Computed values

With PBEsol on HSE06 bands+SOC, we obtain for NaYSe2 (R-3m) a one-third of the trace of the electron mobility tensor at 300 K of 37.29 cm² V⁻¹ s⁻¹, a mobility of electrons within the basal plane at T = 300 K of 40.68 cm² V⁻¹ s⁻¹, an electron mobility along the c axis at 300 K of 30.52 cm² V⁻¹ s⁻¹, an orientation-averaged mobility of holes at 300 K of 32.02 cm² V⁻¹ s⁻¹, a μh,ab (300 K) of 42.95 cm² V⁻¹ s⁻¹ and a μh along c at 300 K of 10.17 cm² V⁻¹ s⁻¹. When AlN (P63mc) is measured, the electron mobility is 425 cm²/(V s), the electron mobility is 426 cm²/(V s) and the hole mobility is 14 cm²/(V s) (wurtzite, 300 K, intrinsic). With PBEsol on HSE06 bands+SOC, we obtain for wurtzite AlN (P63mc) a one-third of the trace of the electron mobility tensor at 300 K of 783.1 cm² V⁻¹ s⁻¹, a mobility of electrons within the basal plane at T = 300 K of 904.5 cm² V⁻¹ s⁻¹, an electron mobility along the c axis at 300 K of 540.1 cm² V⁻¹ s⁻¹, a directionally averaged electron mobility in the plane of the applied strain at T = 300 K of 904.5 cm² V⁻¹ s⁻¹, an electron drift mobility at 300 K, perpendicular to the strain plane of 540.1 cm² V⁻¹ s⁻¹ and an orientation-averaged mobility of holes at 300 K of 69.36 cm² V⁻¹ s⁻¹. Experimentally, AlP (F-43m) has an electron mobility of 80 cm²/(V s) (zincblende, 300 K, high-purity). Calculations on zinc-blende AlP with PBEsol on HSE06 bands+SOC yield a one-third of the trace of the electron mobility tensor at 300 K of 526.0 cm² V⁻¹ s⁻¹, a μn (∥ stress, 300 K) of 526.0 cm² V⁻¹ s⁻¹, a μn (⊥ stress, avg., 300 K) of 526.0 cm² V⁻¹ s⁻¹, an orientation-averaged mobility of holes at 300 K of 96.27 cm² V⁻¹ s⁻¹, a μp (∥ stress, 300 K) of 96.27 cm² V⁻¹ s⁻¹ and an average μh normal to the stress axis at 300 K of 96.27 cm² V⁻¹ s⁻¹. In experiments on AlSb (F-43m), the electron mobility is 200 cm²/(V s) (cubic, 300 K) and the hole mobility is 450 cm²/(V s) (8.9e+14 carriers per cm³, 295 K, Hall mobility, room-temperature Hall measurement). With PBEsol on HSE06 bands+SOC, we obtain for AlSb (F-43m) a one-third of the trace of the electron mobility tensor at 300 K of 342.8 cm² V⁻¹ s⁻¹, a μn (∥ stress, 300 K) of 342.8 cm² V⁻¹ s⁻¹, a μn (⊥ stress, avg., 300 K) of 342.8 cm² V⁻¹ s⁻¹, an orientation-averaged mobility of holes at 300 K of 464.6 cm² V⁻¹ s⁻¹, a μp (∥ stress, 300 K) of 464.6 cm² V⁻¹ s⁻¹ and an average μh normal to the stress axis at 300 K of 464.6 cm² V⁻¹ s⁻¹. Calculations on Zn2SeTe (P-4m2) (-2.4% (001) biaxial strain) with PBEsol on HSE06 bands+SOC yield a one-third of the trace of the electron mobility tensor at 300 K of 875.4 cm² V⁻¹ s⁻¹, a directionally averaged electron mobility in the plane of the applied strain at T = 300 K of 854.8 cm² V⁻¹ s⁻¹, an electron drift mobility at 300 K, perpendicular to the strain plane of 916.6 cm² V⁻¹ s⁻¹, an orientation-averaged mobility of holes at 300 K of 239.4 cm² V⁻¹ s⁻¹, a ⟨μh⟩ in the strained plane (300 K) of 283.4 cm² V⁻¹ s⁻¹ and a p-type carrier mobility at 300 K, perpendicular to the plane of applied strain of 151.6 cm² V⁻¹ s⁻¹. Calculations on B2AlN3 (I-4m2) with PBEsol on HSE06 bands+SOC yield a one-third of the trace of the electron mobility tensor at 300 K of 540.1 cm² V⁻¹ s⁻¹, a mobility of electrons within the basal plane at T = 300 K of 492.2 cm² V⁻¹ s⁻¹, an electron mobility along the c axis at 300 K of 635.9 cm² V⁻¹ s⁻¹, an orientation-averaged mobility of holes at 300 K of 81.10 cm² V⁻¹ s⁻¹, a μh,ab (300 K) of 87.96 cm² V⁻¹ s⁻¹ and a μh along c at 300 K of 67.39 cm² V⁻¹ s⁻¹. Experiment gives ZnSe (F-43m) an electron mobility of 600 cm²/(V s) (295 K) and a hole mobility of 28 cm²/(V s) (zincblende, 300 K, intrinsic). With PBEsol on HSE06 bands+SOC, we obtain for zinc-blende ZnSe a one-third of the trace of the electron mobility tensor at 300 K of 798.3 cm² V⁻¹ s⁻¹, a μn (∥ stress, 300 K) of 798.3 cm² V⁻¹ s⁻¹, a μn (⊥ stress, avg., 300 K) of 798.3 cm² V⁻¹ s⁻¹, an orientation-averaged mobility of holes at 300 K of 77.41 cm² V⁻¹ s⁻¹, a μp (∥ stress, 300 K) of 77.41 cm² V⁻¹ s⁻¹ and an average μh normal to the stress axis at 300 K of 77.41 cm² V⁻¹ s⁻¹. When unstrained InN (wurtzite, P63mc) is measured, the electron mobility is 3200 cm²/(V s). Calculations on hexagonal InN (-1% uniaxial strain parallel to [0001]) with PBEsol on HSE06 bands+SOC (remark: doubtful: the result may have an error that comes from the set-up or the analysis) yield a one-third of the trace of the electron mobility tensor at 300 K of 4860 cm² V⁻¹ s⁻¹, a μn (∥ stress, 300 K) of 4063 cm² V⁻¹ s⁻¹ and a μn (⊥ stress, avg., 300 K) of 5259 cm² V⁻¹ s⁻¹. Experiment gives Mg2Si (Fm-3m) an electron mobility of 406 cm²/(V s) (single crystal, 8e+16 carriers per cm³, 300 K, Hall mobility, n-type, undoped) and a hole mobility of 65 cm²/(V s) (300 K, Hall mobility). Calculations on β-Mg2Si with PBEsol on HSE06 bands+SOC yield a one-third of the trace of the electron mobility tensor at 300 K of 527.5 cm² V⁻¹ s⁻¹, a directionally averaged electron mobility in the plane of the applied strain at T = 300 K of 527.5 cm² V⁻¹ s⁻¹, an electron drift mobility at 300 K, perpendicular to the strain plane of 527.5 cm² V⁻¹ s⁻¹, an orientation-averaged mobility of holes at 300 K of 157.6 cm² V⁻¹ s⁻¹, a ⟨μh⟩ in the strained plane (300 K) of 157.6 cm² V⁻¹ s⁻¹ and a p-type carrier mobility at 300 K, perpendicular to the plane of applied strain of 157.6 cm² V⁻¹ s⁻¹. As measured, unstrained SnO2 (rutile, P42/mnm) has an electron mobility of 240 cm²/(V s) (single crystal, 300 K, Hall mobility). With PBEsol on HSE06 bands+SOC, we obtain for rutile SnO2 (-0.5% (001) biaxial strain) a one-third of the trace of the electron mobility tensor at 300 K of 330.4 cm² V⁻¹ s⁻¹, a directionally averaged electron mobility in the plane of the applied strain at T = 300 K of 282.8 cm² V⁻¹ s⁻¹ and an electron drift mobility at 300 K, perpendicular to the strain plane of 425.6 cm² V⁻¹ s⁻¹. With PBEsol on HSE06 bands+SOC, we obtain for MgGeN2 (R-3m) (-1.5% (0001) biaxial strain) a one-third of the trace of the electron mobility tensor at 300 K of 458.6 cm² V⁻¹ s⁻¹, a directionally averaged electron mobility in the plane of the applied strain at T = 300 K of 503.7 cm² V⁻¹ s⁻¹, an electron drift mobility at 300 K, perpendicular to the strain plane of 368.3 cm² V⁻¹ s⁻¹, an orientation-averaged mobility of holes at 300 K of 78.94 cm² V⁻¹ s⁻¹, a ⟨μh⟩ in the strained plane (300 K) of 108.7 cm² V⁻¹ s⁻¹ and a p-type carrier mobility at 300 K, perpendicular to the plane of applied strain of 19.47 cm² V⁻¹ s⁻¹. With PBEsol on HSE06 bands+SOC, we obtain for Zn2SSe (P-4m2) (+3% (001) biaxial strain) a one-third of the trace of the electron mobility tensor at 300 K of 520.2 cm² V⁻¹ s⁻¹, a directionally averaged electron mobility in the plane of the applied strain at T = 300 K of 520.2 cm² V⁻¹ s⁻¹, an electron drift mobility at 300 K, perpendicular to the strain plane of 520.3 cm² V⁻¹ s⁻¹, an orientation-averaged mobility of holes at 300 K of 75.21 cm² V⁻¹ s⁻¹, a ⟨μh⟩ in the strained plane (300 K) of 64.42 cm² V⁻¹ s⁻¹ and a p-type carrier mobility at 300 K, perpendicular to the plane of applied strain of 96.77 cm² V⁻¹ s⁻¹. Calculations on YScGaN3 (P3m1) (-2.25% biaxial strain in the (0001) plane) with PBEsol on HSE06 bands+SOC yield a one-third of the trace of the electron mobility tensor at 300 K of 356.0 cm² V⁻¹ s⁻¹, a directionally averaged electron mobility in the plane of the applied strain at T = 300 K of 361.0 cm² V⁻¹ s⁻¹, an electron drift mobility at 300 K, perpendicular to the strain plane of 346.0 cm² V⁻¹ s⁻¹, an orientation-averaged mobility of holes at 300 K of 171.3 cm² V⁻¹ s⁻¹, a ⟨μh⟩ in the strained plane (300 K) of 88.29 cm² V⁻¹ s⁻¹ and a p-type carrier mobility at 300 K, perpendicular to the plane of applied strain of 337.4 cm² V⁻¹ s⁻¹. With PBEsol on HSE06 bands+SOC, we obtain for zinc-blende BeS (F-43m) a one-third of the trace of the electron mobility tensor at 300 K of 564.5 cm² V⁻¹ s⁻¹ and an orientation-averaged mobility of holes at 300 K of 153.2 cm² V⁻¹ s⁻¹. With PBEsol on HSE06 bands+SOC, we obtain for InBN2 (P-4m2) a one-third of the trace of the electron mobility tensor at 300 K of 702.8 cm² V⁻¹ s⁻¹, a mobility of electrons within the basal plane at T = 300 K of 706.9 cm² V⁻¹ s⁻¹, an electron mobility along the c axis at 300 K of 694.4 cm² V⁻¹ s⁻¹, a directionally averaged electron mobility in the plane of the applied strain at T = 300 K of 706.9 cm² V⁻¹ s⁻¹, an electron drift mobility at 300 K, perpendicular to the strain plane of 694.4 cm² V⁻¹ s⁻¹ and an orientation-averaged mobility of holes at 300 K of 86.69 cm² V⁻¹ s⁻¹. With PBEsol on HSE06 bands+SOC, we obtain for CsAu (Pm-3m) (+0.5% (001) biaxial strain) a one-third of the trace of the electron mobility tensor at 300 K of 164.0 cm² V⁻¹ s⁻¹, a directionally averaged electron mobility in the plane of the applied strain at T = 300 K of 168.6 cm² V⁻¹ s⁻¹, an electron drift mobility at 300 K, perpendicular to the strain plane of 154.9 cm² V⁻¹ s⁻¹, an orientation-averaged mobility of holes at 300 K of 372.4 cm² V⁻¹ s⁻¹, a ⟨μh⟩ in the strained plane (300 K) of 367.7 cm² V⁻¹ s⁻¹ and a p-type carrier mobility at 300 K, perpendicular to the plane of applied strain of 381.7 cm² V⁻¹ s⁻¹. Calculations on ScInN2 (P-4m2) (+0.5% biaxial strain in the (001) plane) with PBEsol on HSE06 bands+SOC yield a one-third of the trace of the electron mobility tensor at 300 K of 613.6 cm² V⁻¹ s⁻¹, a directionally averaged electron mobility in the plane of the applied strain at T = 300 K of 670.1 cm² V⁻¹ s⁻¹, an electron drift mobility at 300 K, perpendicular to the strain plane of 500.5 cm² V⁻¹ s⁻¹, an orientation-averaged mobility of holes at 300 K of 42.44 cm² V⁻¹ s⁻¹, a ⟨μh⟩ in the strained plane (300 K) of 39.53 cm² V⁻¹ s⁻¹ and a p-type carrier mobility at 300 K, perpendicular to the plane of applied strain of 48.26 cm² V⁻¹ s⁻¹. Calculations on rock-salt SrTe (Fm-3m) (+1.2% (110) biaxial strain) with PBEsol on HSE06 bands+SOC yield a one-third of the trace of the electron mobility tensor at 300 K of 67.11 cm² V⁻¹ s⁻¹, a directionally averaged electron mobility in the plane of the applied strain at T = 300 K of 67.05 cm² V⁻¹ s⁻¹, an electron drift mobility at 300 K, perpendicular to the strain plane of 67.22 cm² V⁻¹ s⁻¹, an orientation-averaged mobility of holes at 300 K of 53.52 cm² V⁻¹ s⁻¹, a ⟨μh⟩ in the strained plane (300 K) of 47.01 cm² V⁻¹ s⁻¹ and a p-type carrier mobility at 300 K, perpendicular to the plane of applied strain of 66.56 cm² V⁻¹ s⁻¹. When InP (F-43m) at ambient pressure is measured, the electron mobility is 4600 cm²/(V s) (295 K). When InP (cubic, F-43m) at ambient pressure is measured, the hole mobility is 150 cm²/(V s) (300 K). Calculations on ZB InP (at p = 3 GPa) with PBEsol on HSE06 bands+SOC yield a one-third of the trace of the electron mobility tensor at 300 K of 3306 cm² V⁻¹ s⁻¹ and an orientation-averaged mobility of holes at 300 K of 190.0 cm² V⁻¹ s⁻¹. With PBEsol on HSE06 bands+SOC, we obtain for rock-salt CaSe (+2.25% uniaxial strain parallel to [001]) a one-third of the trace of the electron mobility tensor at 300 K of 67.11 cm² V⁻¹ s⁻¹, a μn (∥ stress, 300 K) of 68.16 cm² V⁻¹ s⁻¹, a μn (⊥ stress, avg., 300 K) of 66.59 cm² V⁻¹ s⁻¹, an orientation-averaged mobility of holes at 300 K of 40.03 cm² V⁻¹ s⁻¹, a μp (∥ stress, 300 K) of 35.63 cm² V⁻¹ s⁻¹ and an average μh normal to the stress axis at 300 K of 42.23 cm² V⁻¹ s⁻¹. With PBEsol on HSE06 bands+SOC, we obtain for half-Heusler HfPtGe a one-third of the trace of the electron mobility tensor at 300 K of 66.81 cm² V⁻¹ s⁻¹, a directionally averaged electron mobility in the plane of the applied strain at T = 300 K of 66.81 cm² V⁻¹ s⁻¹, an electron drift mobility at 300 K, perpendicular to the strain plane of 66.81 cm² V⁻¹ s⁻¹, an orientation-averaged mobility of holes at 300 K of 194.8 cm² V⁻¹ s⁻¹, a ⟨μh⟩ in the strained plane (300 K) of 194.8 cm² V⁻¹ s⁻¹ and a p-type carrier mobility at 300 K, perpendicular to the plane of applied strain of 194.8 cm² V⁻¹ s⁻¹. With PBEsol on HSE06 bands+SOC, we obtain for HfPtSi (F-43m) (+1.2% (001) biaxial strain) a one-third of the trace of the electron mobility tensor at 300 K of 55.01 cm² V⁻¹ s⁻¹, a directionally averaged electron mobility in the plane of the applied strain at T = 300 K of 62.02 cm² V⁻¹ s⁻¹, an electron drift mobility at 300 K, perpendicular to the strain plane of 40.99 cm² V⁻¹ s⁻¹, an orientation-averaged mobility of holes at 300 K of 175.6 cm² V⁻¹ s⁻¹, a ⟨μh⟩ in the strained plane (300 K) of 167.3 cm² V⁻¹ s⁻¹ and a p-type carrier mobility at 300 K, perpendicular to the plane of applied strain of 192.3 cm² V⁻¹ s⁻¹. With PBEsol on HSE06 bands+SOC, we obtain for H2CdO2 (P-3m1) (+1% (0001) biaxial strain) a one-third of the trace of the electron mobility tensor at 300 K of 108.9 cm² V⁻¹ s⁻¹, a directionally averaged electron mobility in the plane of the applied strain at T = 300 K of 124.2 cm² V⁻¹ s⁻¹ and an electron drift mobility at 300 K, perpendicular to the strain plane of 78.31 cm² V⁻¹ s⁻¹. Measurements on unstrained ZnS (cubic, F-43m) find an electron mobility of 165 cm²/(V s) (300 K). Measurements on unstrained ZnS (β, zincblende, F-43m) find a hole mobility of 10 cm²/(V s). With PBEsol on HSE06 bands+SOC, we obtain for zinc-blende ZnS (F-43m) (+1.5% uniaxial strain parallel to [111]) a one-third of the trace of the electron mobility tensor at 300 K of 447.3 cm² V⁻¹ s⁻¹, a μn (∥ stress, 300 K) of 466.1 cm² V⁻¹ s⁻¹, a μn (⊥ stress, avg., 300 K) of 438.0 cm² V⁻¹ s⁻¹, an orientation-averaged mobility of holes at 300 K of 51.10 cm² V⁻¹ s⁻¹, a μp (∥ stress, 300 K) of 28.30 cm² V⁻¹ s⁻¹ and an average μh normal to the stress axis at 300 K of 62.51 cm² V⁻¹ s⁻¹. Calculations on AlBP2 (P3m1) (+3% uniaxial strain parallel to [1-100]) with PBEsol on HSE06 bands+SOC yield a one-third of the trace of the electron mobility tensor at 300 K of 584.2 cm² V⁻¹ s⁻¹, a μn (∥ stress, 300 K) of 659.6 cm² V⁻¹ s⁻¹, a μn (⊥ stress, avg., 300 K) of 546.5 cm² V⁻¹ s⁻¹, an orientation-averaged mobility of holes at 300 K of 363.5 cm² V⁻¹ s⁻¹, a μp (∥ stress, 300 K) of 183.3 cm² V⁻¹ s⁻¹ and an average μh normal to the stress axis at 300 K of 453.6 cm² V⁻¹ s⁻¹. In the lab, Al0.5Ga0.5N (alloy, P63mc) shows an electron mobility of 74 cm²/(V s) (film, 4.4e+18 carriers per cm³, n-type, Si-In co-doped). In the lab, Al0.5Ga0.5N (alloy, wurtzite, P63mc) shows a hole mobility of 2.7 cm²/(V s) (film, 2.2e+17 carriers per cm³, p-type, Mg-doped, on AlN/sapphire template). Calculations on GaAlN2 (P4/mmm) (-1.5% uniaxial strain parallel to [110]) with PBEsol on HSE06 bands+SOC yield a one-third of the trace of the electron mobility tensor at 300 K of 938.4 cm² V⁻¹ s⁻¹, a μn (∥ stress, 300 K) of 875.2 cm² V⁻¹ s⁻¹, a μn (⊥ stress, avg., 300 K) of 970.0 cm² V⁻¹ s⁻¹, an orientation-averaged mobility of holes at 300 K of 67.59 cm² V⁻¹ s⁻¹, a μp (∥ stress, 300 K) of 106.0 cm² V⁻¹ s⁻¹ and an average μh normal to the stress axis at 300 K of 48.37 cm² V⁻¹ s⁻¹. With PBEsol on HSE06 bands+SOC, we obtain for ScInAlN3 (P3m1) a one-third of the trace of the electron mobility tensor at 300 K of 179.8 cm² V⁻¹ s⁻¹, a mobility of electrons within the basal plane at T = 300 K of 186.9 cm² V⁻¹ s⁻¹, an electron mobility along the c axis at 300 K of 165.8 cm² V⁻¹ s⁻¹, an orientation-averaged mobility of holes at 300 K of 82.02 cm² V⁻¹ s⁻¹, a μh,ab (300 K) of 44.38 cm² V⁻¹ s⁻¹ and a μh along c at 300 K of 157.3 cm² V⁻¹ s⁻¹. With PBEsol on HSE06 bands+SOC, we obtain for ScYAl2N4 (R3m) a one-third of the trace of the electron mobility tensor at 300 K of 311.2 cm² V⁻¹ s⁻¹, a mobility of electrons within the basal plane at T = 300 K of 339.2 cm² V⁻¹ s⁻¹, an electron mobility along the c axis at 300 K of 255.3 cm² V⁻¹ s⁻¹, an orientation-averaged mobility of holes at 300 K of 276.0 cm² V⁻¹ s⁻¹, a μh,ab (300 K) of 170.7 cm² V⁻¹ s⁻¹ and a μh along c at 300 K of 486.5 cm² V⁻¹ s⁻¹. Calculations on Al2GaN3 (P-3m1) with PBEsol on HSE06 bands+SOC yield a one-third of the trace of the electron mobility tensor at 300 K of 502.0 cm² V⁻¹ s⁻¹, a mobility of electrons within the basal plane at T = 300 K of 486.0 cm² V⁻¹ s⁻¹ and an electron mobility along the c axis at 300 K of 533.9 cm² V⁻¹ s⁻¹. Calculations on Sr2NH (R-3m) (+1.2% uniaxial strain along [11-20]) with PBEsol on HSE06 bands+SOC yield a one-third of the trace of the electron mobility tensor at 300 K of 62.99 cm² V⁻¹ s⁻¹, a μn (∥ stress, 300 K) of 72.75 cm² V⁻¹ s⁻¹ and a μn (⊥ stress, avg., 300 K) of 58.11 cm² V⁻¹ s⁻¹. With PBEsol on HSE06 bands+SOC, we obtain for antifluorite Na2Te (-3% uniaxial strain parallel to [001]) a one-third of the trace of the electron mobility tensor at 300 K of 133.9 cm² V⁻¹ s⁻¹, a μn (∥ stress, 300 K) of 132.9 cm² V⁻¹ s⁻¹ and a μn (⊥ stress, avg., 300 K) of 134.4 cm² V⁻¹ s⁻¹. When unstrained SiC (3C, F-43m) is measured, the hole mobility is 40 cm²/(V s) (298 K). When unstrained SiC (β, F-43m) is measured, the electron mobility is 0.1 m²/(V s) (300 K, intrinsic). Calculations on 3C-SiC (F-43m) (+3% (110) biaxial strain) with PBEsol on HSE06 bands+SOC yield a one-third of the trace of the electron mobility tensor at 300 K of 1717 cm² V⁻¹ s⁻¹, a directionally averaged electron mobility in the plane of the applied strain at T = 300 K of 1802 cm² V⁻¹ s⁻¹, an electron drift mobility at 300 K, perpendicular to the strain plane of 1548 cm² V⁻¹ s⁻¹, an orientation-averaged mobility of holes at 300 K of 385.1 cm² V⁻¹ s⁻¹, a ⟨μh⟩ in the strained plane (300 K) of 165.6 cm² V⁻¹ s⁻¹ and a p-type carrier mobility at 300 K, perpendicular to the plane of applied strain of 823.9 cm² V⁻¹ s⁻¹.